Calculated properties

At the PET-OMAD-S (machine-learned potential) level, ordered Ga₀.₅Al₀.₅Sb (R3m) shows a second-order elastic constant C44 of 24.43 GPa, a Poisson's ratio (Hill) of 0.258, a Vickers hardness HV from an empirical formula of 4.186 GPa, a longitudinal wave speed cL in a polycrystal of 4.164 km s⁻¹, a transverse elastic wave velocity in the polycrystal of 2.379 km s⁻¹ and an elastic-constant Debye temperature TD of 256.6 K. Measurements on Ga0.5Al0.5Sb (alloy, F-43m) find a Knoop hardness of 335 kgf/mm² (polycrystal).
At the Stillinger-Weber (force field) level, wurtzite ZnSe (P63mc) shows a second-order elastic constant C44 of 25.08 GPa, a Poisson's ratio (Hill) of 0.311, a longitudinal wave speed cL in a polycrystal of 4.333 km s⁻¹, a transverse elastic wave velocity in the polycrystal of 2.268 km s⁻¹ and an elastic-constant Debye temperature TD of 266.5 K. In experiments on ZnSe (F-43m), the longitudinal speed of sound is 4.27 km/s (298 K) and the transverse speed of sound is 2.46 km/s. In experiments on ZnSe (cubic, F-43m), the Debye temperature is 273 K (300 K). In experiments on ZnSe (zinc blende, F-43m), the Poisson's ratio is 0.28.
At the PET-OMAD-S (machine-learned potential) level, Hf₃Be (P6₃/mmc) shows a second-order elastic constant C44 of 45.42 GPa, an ω_max(Γ) of the simulation cell of 353.6 cm⁻¹, a mixing energy relative to Be and Hf in the P63/mmc structure of 109.9 meV per atom, a Poisson's ratio (Hill) of 0.337, a longitudinal wave speed cL in a polycrystal of 3.462 km s⁻¹ and a transverse elastic wave velocity in the polycrystal of 1.715 km s⁻¹.
At the GGA-PBEsol level, B2 ScRu (Pm-3m) shows a second-order elastic constant C44 of 47.18 GPa, a direction-averaged Drude plasma frequency of 7.558 eV, a directionally averaged resistivity–mean free path product of 6.230 10⁻¹⁶ Ω m², a Poisson's ratio (Hill) of 0.337, a longitudinal wave speed cL in a polycrystal of 5.516 km s⁻¹ and a transverse elastic wave velocity in the polycrystal of 2.735 km s⁻¹.
At the PET-OMAD-S (machine-learned potential) level, niobium nitride (I4₁md) shows a second-order elastic constant C44 of 167.9 GPa, a Poisson's ratio (Hill) of 0.241, a longitudinal wave speed cL in a polycrystal of 8.057 km s⁻¹, a transverse elastic wave velocity in the polycrystal of 4.706 km s⁻¹ and an elastic-constant Debye temperature TD of 705.7 K. Measurements on NbN (hexagonal epsilon-NbN, P63/mmc) find a Poisson's ratio of 0.272 (ceramic, 300 K, ultrasonic interferometry), a longitudinal speed of sound of 8.77 km/s (ceramic, 300 K, ultrasonic interferometry), a transverse speed of sound of 4.91 km/s (ceramic, 300 K, ultrasonic interferometry) and a Debye temperature of 738 K (ceramic, 300 K, from elastic constants, ultrasonic interferometry).
According to DFT-LDA, rock-salt hafnium nitride (Fm3̄m) has a second-order elastic constant C44 of 127.1 GPa, a Poisson's ratio (Hill) of 0.259, a longitudinal wave speed cL in a polycrystal of 6.166 km s⁻¹, a transverse elastic wave velocity in the polycrystal of 3.515 km s⁻¹ and an elastic-constant Debye temperature TD of 521.0 K. Experiment gives it a C44 of 150 GPa (rock salt), a Poisson's ratio of 0.28 (sound velocity) and a Debye temperature of 291 K (NaCl type, 298 K, diffraction, X-ray Debye-Waller factors).
At the PET-OMAD-S (machine-learned potential) level, ordered CoGe₀.₂₅Si₀.₇₅ (R3) shows a second-order elastic constant C44 of 107.0 GPa, a Poisson's ratio (Hill) of 0.283, a longitudinal wave speed cL in a polycrystal of 6.921 km s⁻¹, a transverse elastic wave velocity in the polycrystal of 3.808 km s⁻¹ and an elastic-constant Debye temperature TD of 570.3 K.
At the PET-MAD-S 1.6 (machine-learned potential) level, ordered W₀.₅Mo₀.₅Ge₀.₅Si₀.₅ (P3m1) shows a second-order elastic constant C44 of 216.4 GPa, a Poisson's ratio (Hill) of 0.220, a longitudinal wave speed cL in a polycrystal of 6.142 km s⁻¹, a transverse elastic wave velocity in the polycrystal of 3.679 km s⁻¹ and an elastic-constant Debye temperature TD of 487.5 K.
At the GGA-PBEsol level, ordered Si₀.₅Ge₀.₅ (P3̄m1) shows a second-order elastic constant C44 of 43.00 GPa, a Poisson's ratio (Hill) of 0.232, a Vickers hardness HV from an empirical formula of 8.013 GPa, a longitudinal wave speed cL in a polycrystal of 6.215 km s⁻¹, a transverse elastic wave velocity in the polycrystal of 3.673 km s⁻¹ and an elastic-constant Debye temperature TD of 437.3 K.
According to GGA-PBEsol, MgGeN2 (R3m) (+1.5% biaxial strain in the (0001) plane) has a second-order elastic constant C44 of 55.29 GPa, a strain energy of 5.081 meV per atom, a half-trace of the in-plane stress tensor (compression negative) of 4.646 GPa, a Poisson's ratio (Hill) of 0.269, a longitudinal wave speed cL in a polycrystal of 7.130 km s⁻¹ and a transverse elastic wave velocity in the polycrystal of 4.007 km s⁻¹.
According to PET-OMat-S (machine-learned potential), LaMgBN (P4/nmm) has a second-order elastic constant C44 of 39.46 GPa and a Poisson's ratio (Hill) of 0.282.
At the PET-OMAD-S (machine-learned potential) level, YScAlN₃ (P3m1) shows a second-order elastic constant C44 of 115.8 GPa, a Poisson's ratio (Hill) of 0.251, a longitudinal wave speed cL in a polycrystal of 8.387 km s⁻¹, a transverse elastic wave velocity in the polycrystal of 4.834 km s⁻¹ and an elastic-constant Debye temperature TD of 714.0 K.
According to GGA-PBEsol, Cr (Im-3m) (at 8 GPa) has a second-order elastic constant C44 of 109.7 GPa, a Poisson's ratio (Hill) of 0.310, a longitudinal wave speed cL in a polycrystal of 7.945 km s⁻¹, a transverse elastic wave velocity in the polycrystal of 4.171 km s⁻¹ and an elastic-constant Debye temperature TD of 627.9 K. Measurements on Cr (Im-3m) at ambient pressure find a Poisson's ratio of 0.21 (polycrystal, 295 K), a longitudinal speed of sound of 6608 m/s (293 K) and a transverse speed of sound of 4.005 km/s (polycrystal, 293 K). Measurements on Cr (bcc, Im-3m) at ambient pressure find a C44 of 100 GPa (single crystal, 300 K, adiabatic) and a Debye temperature of 630 K.
According to GGA-PBEsol, HgCdTe2 (P-4m2) has a second-order elastic constant C44 of 19.78 GPa, a Poisson's ratio (Hill) of 0.350, a longitudinal wave speed cL in a polycrystal of 2.961 km s⁻¹, a transverse elastic wave velocity in the polycrystal of 1.421 km s⁻¹ and an elastic-constant Debye temperature TD of 146.2 K.
At the GGA-PBEsol level, TiCoBi (F-43m) shows a second-order elastic constant C44 of 48.39 GPa, a Poisson's ratio (Hill) of 0.310, a longitudinal wave speed cL in a polycrystal of 4.674 km s⁻¹, a transverse elastic wave velocity in the polycrystal of 2.451 km s⁻¹ and an elastic-constant Debye temperature TD of 314.1 K.
At the MACE-MPA-0 (machine-learned potential) level, Zr₂HfCN₂ (I4/mmm) shows a second-order elastic constant C44 of 144.8 GPa, a Poisson's ratio (Hill) of 0.240, a longitudinal wave speed cL in a polycrystal of 7.345 km s⁻¹, a transverse elastic wave velocity in the polycrystal of 4.297 km s⁻¹ and an elastic-constant Debye temperature TD of 615.3 K.